{"formula": "rutile (TiO2)", "case": "(110) slab, 6.5 Å thick", "xc": "DFT (r2SCAN)", "E_vac − E_VBM [eV]": 7.8, "experiment": "ionisation energy = 8.2 eV ((110) face)"}
{"formula": "SiAs", "case": "2D form", "xc": "hybrid DFT (HSE06)", "E_vac − E_VBM [eV]": 5.7}